Computed values

We ran r²SCAN+rVV10 on Sc₃Si₄Bi₃ (space group Pmmn) and found that its cell volume per atom is 21.3 Å3/atom.
We ran DFT-r2SCAN on ScTa₃N₆ (space group Pmc2₁) and found that its cell volume per atom is 10.2 Å3/atom.
When VSb3S6 (space group P21/m) is calculated with r²SCAN+rVV10, the cell volume per atom is 24.0 Å3/atom.
We ran DFT-r2SCAN on Cu₄WO₅ (space group I4) and found that its cell volume per atom is 13.0 Å3/atom.
When ReMnGe₂ (space group Pmn2₁) is calculated with DFT-r2SCAN, the cell volume per atom is 15.5 Å3/atom.
We ran DFT-PBEsol on ZrReN2 (space group Pnma) and found that its cell volume per atom is 10.7 Å3/atom.
When Sc2Co3Ni5 (space group R-3m) is calculated with DFT-r2SCAN, the cell volume per atom is 12.5 Å3/atom.
We ran DFT-r2SCAN on W₄MnSi₂ (space group C2/c) and found that its cell volume per atom is 14.0 Å3/atom.
When Hg₂Se (space group R3̄m) is calculated with r²SCAN+rVV10, the cell volume per atom is 27.6 Å3/atom.
When Ni₂Rh₂O₅ (space group C2/m) is calculated with r²SCAN+U, the cell volume per atom is 10.4 Å3/atom.
When Y₂MnBBi (space group Cmmm) is calculated with r²SCAN+rVV10, the cell volume per atom is 21.8 Å3/atom.
When SbAs (antimony arsenide) (space group P2₁3) is calculated with DFT-r2SCAN, the cell volume per atom is 29.4 Å3/atom. In the lab, SbAs (R-3m) shows a volume of 25.35 Å³/atom (diffraction).
When FeRh₃Al₄ (space group Im3̄m) is calculated with DFT-r2SCAN, the cell volume per atom is 12.8 Å3/atom.
When AlPO₄ (aluminum orthophosphate) (space group P4̄m2) is calculated with DFT-r2SCAN, the cell volume per atom is 10.4 Å3/atom. Experimentally, AlPO4 (P3121) has a volume of 12.86 Å³/atom (diffraction).
When CsMgCl3·6H2O (space group C2/c) is calculated with DFT-r2SCAN, the cell volume per atom is 13.4 Å3/atom. When CsMgH12Cl3O6 (P1) is measured, the volume is 13.37 Å³/atom (diffraction).
When anti-CdCl2-type Cs2O (space group R-3m) is calculated with SCAN, the cell volume per atom is 33.6 Å3/atom. Experimentally, Cs2O (R-3m) has a volume of 33.10 Å³/atom (diffraction).
We ran DFT-r2SCAN on AuTaO4 (space group I212121) and found that its cell volume per atom is 13.3 Å3/atom.
When Ni2FeF7 (space group P21212) is calculated with r²SCAN+U, the cell volume per atom is 11.4 Å3/atom.
When Li2O2 (space group Immm) is calculated with DFT-r2SCAN, the cell volume per atom is 8.4 Å3/atom. In the lab, Li2O2 (P63/mmc) shows a volume of 8.37 Å³/atom (diffraction).
We ran r²SCANh on BaHfSe₃ (space group Pnma) and found that its cell volume per atom is 27.6 Å3/atom.
When Hf2Ta4VW6 (space group Cm) is calculated with DFT-r2SCAN, the cell volume per atom is 17.6 Å3/atom.
We ran r²SCAN+rVV10 on LaNiPdCu (space group Pmma) and found that its cell volume per atom is 17.2 Å3/atom.
We ran DFT-r2SCAN on BaGaGe (space group P3m1) and found that its cell volume per atom is 27.9 Å3/atom.
We ran r²SCAN+rVV10 on Pb2TiO5 (space group Immm) and found that its cell volume per atom is 12.8 Å3/atom.
When SrMn₃O₄ (space group Cm) is calculated with r²SCAN+U, the cell volume per atom is 13.8 Å3/atom.
When rutile stannic oxide is calculated with r²SCAN+rVV10, the cell volume per atom is 12.0 Å3/atom. Measurements on SnO2 (P42/mnm) find a volume of 11.92 Å³/atom (diffraction).
When Cs₄(CN)I₃ (space group Cm) is calculated with DFT-r2SCAN, the cell volume per atom is 41.4 Å3/atom.
We ran DFT-r2SCAN on ScTiMn₂Ge₂ (space group P6̄2m) and found that its cell volume per atom is 16.3 Å3/atom.
When BaBiCuF₇ (space group Pna2₁) is calculated with DFT-r2SCAN, the cell volume per atom is 14.5 Å3/atom.
When Cu2Zn3O4 (space group P-3m1) is calculated with DFT-r2SCAN, the cell volume per atom is 9.9 Å3/atom.
We ran r²SCAN+U on Fe₃Si₄O₁₂ (space group P1̄) and found that its cell volume per atom is 12.2 Å3/atom.
We ran r²SCAN+rVV10 on InAsSe₃ (space group R3̄m) and found that its cell volume per atom is 24.2 Å3/atom.